Computed values

Task: estimate the DFT (PBEsol) result for monoclinic H$_4$FeO$_2$Cl$_2$ (C2/m) (+1.5% biaxial strain in the (010) plane).
Answer: theoretical band gap 0.0 eV

Task: estimate the DFT (PBE) result for TaNbRu5Co (Immm).
Answer: formation energy -0.2 eV/atom

Q: What does DFT (PBEsol) give for Cs2SnBr3I3 (R3m) (+2% biaxial strain in the (11-20) plane)?
A: The volume is 41 Å³/atom.

Task: estimate the DFT-LDA result for SrPbSnTiO6 (I-4).
Answer: volume 12 Å³/atom

Q: What does HSE06@PBE give for orthorhombic PbS (Cmcm)?
A: The theoretical band gap is 1.6 eV.
When PbS (Fm-3m) is measured, the band gap is 0.42 eV (300 K).

Q: What does r2SCAN meta-GGA give for hexagonal FeNi (P$\bar{6}$m2) (-2.4% uniaxial strain along [1-100])?
A: The density of states within about 0.2 eV of the Fermi level is 0.688 states/eV per atom, the mean Fermi velocity is 3.933 10⁵ m/s, the spin polarisation near the Fermi level is -62.60 % and the largest spin moment on one atom is 2.715 μB.
Measurements on unstrained FeNi (alloy, Fm-3m) find an ordered moment of 2.6 μB (for Fe, neutron diffuse scattering).

Task: estimate the PET-OMat-S (machine-learned potential) result for hexagonal FeBC (P6$_3$mc).
Answer: lowest optical phonon at the zone centre (negative if imaginary) 96.99 cm⁻¹

Q: What does DFT (PBEsol) give for Ag5CdSn2 (Pmm2)?
A: The formation energy is 0.0 eV/atom.